Simulation summary

At the SevenNet-l3i5 (machine-learned potential) level, Fe<sub>2</sub>PtPd (P4/mmm) ((001) biaxial strain, ε = +2.4%) shows a lowest optical phonon at the zone centre (negative if imaginary) of -70.19 cm⁻¹.
At the r2SCAN meta-GGA level, ilmenite MgTiO<sub>3</sub> ((11-20) biaxial strain, ε = +3%) shows a lowest optical phonon at the zone centre (negative if imaginary) of 205.5 cm⁻¹, a mean electronic relative permittivity of 4.355 and a long-wavelength refractive index (mean over directions) of 2.087. Measurements on unstrained MgTiO3 (geikielite (hexagonal), R-3) find a refractive index of 2.19 (mean index).
At the DFT (PBEsol) level, Pd<sub>2</sub>AuCu<sub>3</sub> (P4/mmm) shows a lowest optical phonon at the zone centre (negative if imaginary) of 92.11 cm⁻¹.
According to DFT (PBEsol), Ti<sub>4</sub>SbN<sub>2</sub>S (P-6m2) has a lowest optical phonon at the zone centre (negative if imaginary) of 105.2 cm⁻¹, a resistivity from phonons at 300 K (in the basal plane) of 25.50 μΩ cm, a resistivity from phonons at 300 K (along c) of 36.67 μΩ cm, an electron-phonon coupling constant λ of 0.447 and an electrons' mean free path at 300 K of 4.761 nm.
At the DFT (PBEsol) level, alpha-cristobalite GeO2 (P41212) (+2% biaxial strain in the (110) plane) shows a lowest optical phonon at the zone centre (negative if imaginary) of 67.13 cm⁻¹, a mean electronic relative permittivity of 2.939 and a long-wavelength refractive index (mean over directions) of 1.714. As measured, unstrained GeO2 (P42/mnm) has an electronic permittivity of 4.1 (in the basal plane). As measured, unstrained GeO2 (quartz, P3121) has a refractive index of 1.735.
At the r2SCAN meta-GGA level, MoAs2 (C2/m) (-0.8% biaxial strain in the (001) plane) shows a lowest optical phonon at the zone centre (negative if imaginary) of 142.8 cm⁻¹.
At the DFT-LDA level, LiO (P4<sub>2</sub>/mnm) (P = 6 GPa) shows a lowest optical phonon at the zone centre (negative if imaginary) of -69.63 cm⁻¹, a mean electronic relative permittivity of 2.740, a long-wavelength refractive index (mean over directions) of 1.655 and a birefringence (extraordinary less ordinary index) of -0.169.
At the r2SCAN meta-GGA level, Hf<sub>2</sub>N<sub>2</sub>S (P6<sub>3</sub>/mmc) shows a lowest optical phonon at the zone centre (negative if imaginary) of 51.69 cm⁻¹, a mean lattice thermal conductivity at 300 K of 19.41 W/(m K), a lattice thermal conductivity across the c axis at 300 K of 23.41 W/(m K), a lattice thermal conductivity along the c axis at 300 K of 11.41 W/(m K) and a mean lattice thermal conductivity at 300 K with a single isotope of each element of 19.68 W/(m K).